Simulation summary

Within r²SCAN, a two-dimensional structure of trigonal MgAl$_{2}$H$_{8}$ [#164] (2-layer-thick film) is found to have an ionization potential (IP) of 8.13 eV. Within PBE+D3(BJ), a sheet of CdSn3O4 [Amm2] (2 layers) (remark: doubtful) is found to have an ionization potential (IP) of 4.88 eV. Within GGA-PBE, monoclinic Cd$_{5}$Se$_{2}$Te$_{3}$(010) surface [#8] (4.6 Å thick film) is found to have an ionization potential (IP) of 5.54 eV. chalcopyrite LiInTe$_{2}$(110) surface (9.2 Å thick film) was studied in HSE, where its ionization potential (IP) equals 6.15 eV. Within AM05, the (100) surface of GaAl2P2N [Imm2] (3.6 Å film) is found to have an ionization potential (IP) of 5.26 eV. A two-dimensional structure of rhombohedral GaS [#166] (1-layer) was studied in vdW-DF-C09, where its ionization potential (IP) equals 6.20 eV. In experiments on GaS (P63/mmc), the ionisation energy is 6.5 eV (ultraviolet photoemission in ultrahigh vacuum). A two-dimensional structure of orthorhombic MgSn$_{5}$O$_{6}$ [#25] (2-layer-thick film) was studied in PBEsol+D3(BJ) (remark: doubtful), where its ionization potential (IP) equals 4.64 eV. Within PBE+D4, rhombohedral GaBNP(11$\bar{2}$0) surface [#160] (4.8 Å thick film) is found to have an ionization potential (IP) of 5.23 eV. tetragonal Pb$_{2}$SSe(110) surface [#123] (9.0 Å thick film) was studied in HSE06@PBE, where its ionization potential (IP) equals 4.55 eV. Within GGA-PBE, orthorhombic Na$_{2}$S(001) surface [#62] (4.2 Å thick film) is found to have an ionization potential (IP) of 3.06 eV. monoclinic Al$_{4}$P$_{3}$As(010) surface [#8] (7.8 Å thick film) was studied in GGA-PBE, where its ionization potential (IP) equals 5.66 eV. Within PW91, a sheet of WSSe [P-3m1] (2 layers) is found to have an ionization potential (IP) of 5.49 eV. Within r2SCAN+D4, a sheet of In3GaS4 (remark: doubtful) is found to have an ionization potential (IP) of 6.70 eV. M'-YTaO$_{4}$(010) surface [#13] (10.8 Å thick film) was studied in GGA-PBE, where its ionization potential (IP) equals 7.40 eV. Within PBE+D3(BJ), orthorhombic Hg$_{2}$SeTe(110) surface [#26] (7.8 Å thick film) is found to have an ionization potential (IP) of 5.09 eV. rock salt AgBr(001) surface (8.8 Å thick film) was studied in HSE06@PBE, where its ionization potential (IP) equals 6.45 eV. In the lab, AgBr (Fm-3m) shows an ionisation energy of 6 eV (p-type).